Calculated properties

optB88-vdW run on GeSi₃ (No. 10), (010)-plane biaxial strain: -0.5% (remark: without LO-TO splitting) finished: top zone-centre optical mode = 493 cm-1 [experiment: Si0.75Ge0.25 (diamond-type random alloy, Fd-3m): highest zone-centre phonon = 502 cm⁻¹ (film, 300 K, Raman scattering)]
hybrid DFT (HSE06) run on scheelite-type LaAsO₄ finished: calculated band-gap energy = 6.28 eV
DFT (r2SCAN) run on Nb₈AsP₇ (No. 35), (010)-plane biaxial strain: +1.6% finished: DOS near E_F (about ±0.4 eV) = 0.241 states/eV per atom, energy difference ΔE with respect to the unstrained lattice = 7.936 meV/atom, mean biaxial stress (tension positive) = 4.802 GPa
HSE06+BSE run on ScTaO₄ (No. 119) finished: binding energy of the lowest Q = 0 exciton = 0.521 eV, photon energy of the first optically allowed exciton resonance = 4.047 eV, BSE refractive index at 589 nm = 2.253
DFT (r2SCAN) run on Rb₂SCl₆ (No. 225) finished: static k value = 7.9
TASK run on Si3GeSn2 (I-4m2) finished: hole effective mass (harmonic mean over directions) = 0.132 m₀
MEAM (force field) run on CoCu₅ (No. 123), uniaxial ε_[001] = +2.25%, ε_⊥ = 0 finished: lowest zone-center optical phonon frequency (negative if imaginary) = 74.78 cm-1
hybrid DFT (HSE06) run on Sc₂AuIn (No. 123), 0.5 GPa finished: cell volume per atom = 20.9 Å^3/atom
r2SCAN+SOC run on Hf2ScN (P63/mmc) finished: formation energy per atom = -0.96 eV per atom
DFT (r2SCAN) run on FrAgCuPo2 (I-4m2) finished: formation energy per atom = -0.30 eV per atom
MACE-MPA-0 (machine-learned potential) run on MoRuNi2 (Pmm2) finished: lowest zone-center optical phonon frequency (negative if imaginary) = 85.30 cm-1
DFT (r2SCAN) run on NaLuSe₂ (No. 166) finished: cell volume per atom = 24.5 Å^3/atom
MACE-MPA-0 (machine-learned potential) run on BaIrNiZn (No. 160) (remark: without LO-TO splitting) finished: top zone-centre optical mode = 208 cm-1
DFT (r2SCAN) run on PdS (No. 131) finished: lattice parameter a = 3.496 Å, c lattice constant = 6.164 Å, crystal density = 6.103 g/cm^3, average nearest-neighbor distance = 2.330 Å, mean separation ⟨d⟩ between sulfur and its 4 closest neighbors = 2.330 Å [experiment: PdS (tetragonal, P42/m): density = 6.7 g/cm³ (298 K)]
DFT (LDA) run on Ba₂TaVN₆ (No. 38) (remark: doubtful: it includes the strain energy of another functional's geometry) finished: formation energy per atom = -1.10 eV per atom
DFT-PBEsol run on Mg₃Zn₂Te₅ (No. 119), under uniaxial strain of +0.75% in the [001] direction finished: energy difference ΔE with respect to the unstrained lattice = 0.162 meV/atom, tension-positive uniaxial stress = 0.225 GPa